Calculated properties

Crystal & Space group & Case & measured & Method & Remark & Result \\
\hline
Ba3SrTi2O8 & Amm2 & on the lattice of Ba3SrZr2O8 & - & DFT (PBEsol) & - & harmonic average of the effective mass of holes over crystal directions 2.051 m_e \\
Ti4SeS7 & - & sheet, +1.5% uniaxial strain along a shortest lattice vector, other dimensions held & - & DFT (PBE) & doubtful: the cells may differ in a second way, such as a distortion that only some of them made, so their differences needn't come from the stated change & ionization potential (IP) 5.65 eV \\
Hf3FeSi3 & Pnma & - & - & DFT (PBE) & - & a-axis length 11.57 Å; cell length b 3.865 Å; cell length c 10.05 Å \\
B2 AlPt & - & - & - & DFT (PBE) & - & atomic volume 14.8 Å3/atom \\
GaAl$_{2}$As$_{3}$ (gallium aluminum arsenide) & P3m1 & uniaxial strain ∥ [1$\bar{1}$00]: +1.6%, transverse dimensions constant & - & DFT (PBEsol) & without LO-TO splitting & top zone-centre optical mode 364 cm^-1 \\
TaNbO$_{5}$ (tantalum niobium oxide) & P2$_{1}$/m & - & - & MACE-MPA-0 (machine-learned potential) & - & atomic volume 14.4 Å3/atom \\
Cd$_{3}$Se$_{2}$Te$_{2}$Zn & Pm & ε$_{biax}$ = -0.75% in the (001) plane & - & DFT (PBEsol) & - & calculated band gap 0.37 eV \\
Na2TiMoO6 & P4/mmm, #123 & - & - & DFT (PBE) & - & bulk modulus K 169 GPa \\
TiRu intermetallic & Pm$\bar{3}$m & at the lattice parameters of ZrRu & - & DFT-LDA & doubtful & average Fermi velocity 5.209 10⁵ m/s \\
WP & I41md & on the lattice of TaP & - & PET-OMAD-S (machine-learned potential) & - & bulk modulus K 171 GPa \\
BrCsGeI$_{5}$Rb & Imm2 & - & - & DFT (PBEsol) & - & enthalpy of formation -1.03 eV atom⁻¹ \\
rhombohedral AlLaO$_{3}$ & - & uniaxial strain ∥ [0001]: +2% & unstrained AlLaO3 (R-3c): volume = 10.85 Å³/atom (diffraction) & DFT (PBEsol) & - & atomic volume 10.9 Å3/atom \\
ZnAl2S4 & - & sheet & - & PBE+D3(BJ) & - & average nearest-neighbor distance ⟨d$_{NN}$⟩ 2.268 Å; vertical height h between the lowest and highest atoms 9.045 Å; a-axis length 3.628 Å; d$_{avg}$ (Al site to first-shell neighbours) 2.384 Å \\
In$_{3}$GaAl$_{3}$Sb$_{7}$ (indium gallium aluminum antimonide) & R3m & - & - & DFT (PBEsol) & - & enthalpy of formation -0.08 eV atom⁻¹ \\
CuNi$_{2}$AuSn$_{2}$ intermetallic & P$\bar{3}$m1 & - & - & PET-OMat-S (machine-learned potential) & - & elastic stiffness c44 18.32 GPa; Poisson's ratio ν$_{H}$ in the Hill approximation 0.432; aggregate compressional wave velocity V$_{P}$ 3.612 km s⁻¹; polycrystalline transverse sound velocity 1.246 km s⁻¹; θ$_{D}$ from the mean sound velocity 168.6 K \\
VTaSe$_{4}$ (vanadium tantalum selenide) & P$\bar{6}$m2 & - & - & PBE+D3(BJ) & - & a-axis length 3.367 Å; cell length c 12.46 Å; crystallographic density D$_{x}$ 7.436 g/cc; average nearest-neighbor distance ⟨d$_{NN}$⟩ 2.542 Å; distance from vanadium to the closest atom in its first coordination shell 2.500 Å; longest V bond length in the first coordination shell 2.500 Å \\
Hf$_{4}$ZrC$_{5}$ (hafnium zirconium carbide) & R$\bar{3}$m & ε$_{biax}$ = +2% in the (0001) plane & - & DFT (PBE) & - & electronic density of states near the Fermi level (within about 0.2 eV) 0.145 states/eV per atom; ΔE vs. the undeformed cell 15.75 meV/atom; mean biaxial stress (tension positive) 9.682 GPa \\
FeVBO4 & Pnma & - & - & PBE+U & - & atomic volume 10.4 Å3/atom \\
Co$_{4}$InTl intermetallic & P$\bar{6}$m2 & - & - & DFT (PBE) & - & electronic density of states near the Fermi level (within about 0.2 eV) 1.766 states/eV per atom; spin polarization ratio near the Fermi energy -67.86 %; maximum site-projected spin moment 1.470 μ_B \\
CoNi$_{4}$Cu$_{5}$ intermetallic & P$\bar{6}$m2 & ε$_{biax}$ = -1.5% in the (0001) plane & - & PET-OMat-S (machine-learned potential) & - & atomic volume 11.0 Å3/atom \\
cubic perovskite YAlO3 & Pm-3m & at 10 GPa & YAlO3 (P63/mmc) at ambient pressure: volume = 12.34 Å³/atom (diffraction) & SevenNet-0+D3(BJ) (machine-learned potential) & - & atomic volume 9.6 Å3/atom \\
Te & Pm$\bar{3}$m & - & - & DFT-LDA & - & electronic density of states near the Fermi level (within about 0.2 eV) 0.560 states/eV per atom \\
Sc2GaAlO6 & P-6m2 & - & - & DFT (PBEsol) & - & lowest zone-center optical phonon frequency (negative if imaginary) 125.4 cm^-1 \\
InAlN2 & Cm & -0.8% biaxial strain in the (001) plane & - & DFT (PBEsol) & - & longest Al bond length in the first coordination shell 1.986 Å; lattice strain perpendicular to the (001) planes 0.669 % \\
α-MoTe$_{2}$ & - & 1.5 GPa & - & DFT (PBEsol) & - & effective mass of electrons 0.45 m_e \\
GeMgN$_{4}$Pb$_{2}$ & C2 & - & - & DFT (PBEsol) & - & electronic density of states near the Fermi level (within about 0.4 eV) 0.212 states/eV per atom \\
Zr2CN & P4/mmm & +2.4% biaxial strain in the (001) plane, other dimensions held & - & DFT (PBE) & - & average nearest-neighbor distance ⟨d$_{NN}$⟩ 2.325 Å; distance from nitrogen to the closest atom in its first coordination shell 2.325 Å; longest N bond length in the first coordination shell 2.383 Å \\
AgCuTa$_{2}$O$_{6}$ (silver copper tantalum oxide) & R32 & uniaxial strain ∥ [0001]: -1% & - & DFT (PBEsol) & - & calculated direct band gap 0.784 eV \\
Al$_{2}$CNZr$_{4}$ & P$\bar{3}$m1 & uniaxial strain ∥ [11$\bar{2}$0]: -4.5% & - & DFT (PBEsol) & - & mean lateral strain ε$_{lat}$ 1.077 % \\
TiSi$_{2}$ (titanium silicide) & I4/mmm & - & TiSi2 (Fddd): density = 4.1 g/cm³ & DFT (PBEsol) & - & crystallographic density D$_{x}$ 4.136 g/cc; average nearest-neighbor distance ⟨d$_{NN}$⟩ 2.612 Å; a-axis length 3.168 Å; cell length c 8.327 Å; min. NN distance for Ti 2.659 Å \\
C$_{2}$GeSi$_{2}$ & R3m & +1.6% biaxial (0001) strain at constant perpendicular cell length & - & GFN1-xTB (tight binding) & - & electronic density of states near the Fermi level (within about 0.2 eV) 0.124 states/eV per atom \\
GeO$_{6}$Si$_{2}$ & C2 & - & - & AM05 & - & effective mass of electrons 0.57 m_e \\